{"compound": "ZnSiN2", "space_group": "R3m", "system": "at 10 GPa", "method": "DFT-r2SCAN", "ΔV/V0 [%]": -4.630}
{"compound": "NbWMo2S8", "space_group": "No. 25", "method": "rev-vdW-DF2", "cell parameter a [Å]": 3.211, "b lattice parameter [Å]": 12.17, "cell parameter along the c axis [Å]": 5.564, "calculated density [g cm⁻³]": 5.537, "average nearest-neighbor distance [Å]": 2.419, "shortest Nb nearest-neighbour distance [Å]": 2.443}
{"compound": "RuTaO4", "space_group": "No. 65", "method": "DFT-PBE", "calculated density [g cm⁻³]": 8.304, "average nearest-neighbor distance [Å]": 2.011, "cell parameter a [Å]": 6.682, "b lattice parameter [Å]": 6.734, "cell parameter along the c axis [Å]": 3.075, "Ru-site bond length averaged over the 6 nearest neighbours [Å]": 2.049}
{"compound": "ScAg2", "space_group": "No. 191", "system": "under 3 GPa", "method": "SevenNet-0 (machine-learned potential)", "minimum optical phonon frequency ω_min at the Γ point (imaginary modes negative) [cm⁻¹]": -41.16}
{"compound": "tetragonal hafnium oxide", "method": "DFT-PBEsol", "cell parameter a [Å]": 3.567, "cell parameter along the c axis [Å]": 5.166, "calculated density [g cm⁻³]": 10.63, "average nearest-neighbor distance [Å]": 2.061, "experiment": "HfO2 (phase not stated): density = 10.2 g/cm³"}
{"compound": "WMo2VTeO7", "space_group": "No. 8", "method": "r2SCAN+rVV10", "theoretical energy band gap [eV]": 0.0}
{"compound": "delafossite copper indium oxide", "space_group": "No. 166", "method": "PET-OMAD-S+D3(BJ) (machine-learned potential)", "cell volume per atom [Å^3/atom]": 13, "experiment": "volume = 13.60 Å³/atom (diffraction)"}
{"compound": "ZrCuPb2", "space_group": "No. 129", "method": "PET-OMat-S (machine-learned potential)", "bulk modulus B [GPa]": 77}
{"compound": "GeSi2O6", "space_group": "No. 5", "system": "(001) plane strained biaxially by +1.5%", "method": "DFT-PBE", "distance from silicon to the furthest atom in its first coordination sphere [Å]": 1.637, "out-of-plane strain normal to (001) [%]": -0.590}
{"compound": "cubic diamond (carbon)", "method": "DFT-PBEsol", "remark": "without LO-TO splitting", "highest optical phonon frequency at Γ [cm⁻¹]": 1306, "experiment": "highest zone-centre phonon = 1332 cm⁻¹ (diamond, single crystal, T2g, Raman)"}
{"compound": "GeTeO4", "space_group": "No. 65", "system": "lattice parameters set to SnTeO4 values", "method": "DFT-PBEsol", "minimum optical phonon frequency ω_min at the Γ point (imaginary modes negative) [cm⁻¹]": -214.2}
{"compound": "LuYAl2O6", "space_group": "No. 225", "method": "DFT-r2SCAN", "ΔEf [eV/atom]": -3.4}
{"compound": "Ba", "space_group": "P63/mmc", "method": "DFT-PBEsol", "minimum optical phonon frequency ω_min at the Γ point (imaginary modes negative) [cm⁻¹]": 21.88}
{"compound": "SrHfMn2Ga10", "space_group": "No. 47", "method": "DFT (LDA)", "ΔEf [eV/atom]": -0.2}
{"compound": "TaNbC2", "space_group": "No. 123", "method": "SCAN", "ΔEf [eV/atom]": -0.6}
{"compound": "O1-NiO2", "space_group": "P-3m1", "system": "+0.75% biaxial strain in the (0001) plane", "method": "DFT-HSE06", "theoretical minimum direct band gap [eV]": 2.457}
{"compound": "In2GaN3", "space_group": "Imm2", "method": "PET-MAD-S 1.6 (machine-learned potential)", "cell volume per atom [Å^3/atom]": 14}
{"compound": "CsCl-type TiCu", "system": "initially P4/mmm", "method": "DFT-PBE", "ΔEf [eV/atom]": 0.0, "experiment": "TiCu (P4/nmm): formation enthalpy = -19.2 kJ/mol (powder, high-temperature calorimetry)"}
{"compound": "Cu6AuSn", "space_group": "P4/mmm", "method": "SevenNet-l3i5 (machine-learned potential)", "remark": "without LO-TO splitting", "highest optical phonon frequency at Γ [cm⁻¹]": 208}
{"compound": "CsRbSn2Br6", "space_group": "No. 123", "system": "ε_biax = +3% in the (100) plane, all other strains zero", "method": "PET-OMat-S+D3(BJ) (machine-learned potential)", "elastic strain energy [meV/atom]": 11.39, "avg. in-plane stress (+ = tension) [GPa]": 1.424}
{"compound": "CuSnO2", "space_group": "P4/nmm", "method": "MACE-MPA-0 (machine-learned potential)", "remark": "doubtful: it includes the strain energy of another functional's geometry", "ΔEf [eV/atom]": -1.0}
{"compound": "SrCuPbO4", "space_group": "No. 107", "method": "DFT-r2SCAN", "electronic density of states near the Fermi level (within about 0.2 eV) [states/eV per atom]": 0.303}
{"compound": "B2NP", "space_group": "No. 187", "method": "rev-vdW-DF2", "directionally averaged hole effective mass (harmonic mean) [m0]": 0.117}
{"compound": "TlInP2", "space_group": "No. 160", "system": "(11-20) plane strained biaxially by +1%", "method": "DFT-PBE", "out-of-plane strain normal to (11-20) [%]": -0.625}
{"compound": "CoAgCu2", "space_group": "No. 25", "system": "+0.8% uniaxial strain parallel to [001]", "method": "DFT-PBEsol", "distance from cobalt to the furthest atom in its first coordination sphere [Å]": 2.675}
{"compound": "HfSiC2", "space_group": "No. 160", "system": "(0001) plane strained biaxially by -1.5%", "method": "DFT-PBEsol", "remark": "doubtful", "elastic strain energy [meV/atom]": 6.632}
{"compound": "Zr2W3Ti3Si8", "space_group": "No. 25", "system": "+0.5% uniaxial strain parallel to [001]", "method": "DFT-PBE", "distance from silicon to the furthest atom in its first coordination sphere [Å]": 3.131}
{"compound": "ZrFeH2", "space_group": "No. 63", "method": "MACE-MPA-0 (machine-learned potential)", "G_VRH [GPa]": 51.80, "Young's modulus (Voigt–Reuss–Hill average) [GPa]": 140.9, "Γ-point frequency of the computational cell's topmost phonon branch [cm⁻¹]": 1414, "ν_VRH": 0.360, "longitudinal acoustic velocity (polycrystalline average) [km s⁻¹]": 5.875, "shear sound speed (polycrystalline) [km s⁻¹]": 2.750}
{"compound": "Ni2P (dinickel phosphide)", "space_group": "No. 62", "method": "DFT-PBEsol", "electronic density of states near the Fermi level (within about 0.4 eV) [states/eV per atom]": 0.605}
{"compound": "GaBP2", "space_group": "No. 156", "system": "-1% uniaxial strain parallel to [0001]", "method": "DFT-PBE", "remark": "without LO-TO splitting", "highest optical phonon frequency at Γ [cm⁻¹]": 708}
{"compound": "α-copper indium diselenide", "system": "ε_biax = +3% in the (001) plane, all other strains zero", "method": "SevenNet-l3i5 (machine-learned potential)", "elastic strain energy [meV/atom]": 15.45, "avg. in-plane stress (+ = tension) [GPa]": 3.031}
{"compound": "tetragonal PbTiO3", "space_group": "P4mm", "method": "DFT-HSE06", "theoretical energy band gap [eV]": 3.3}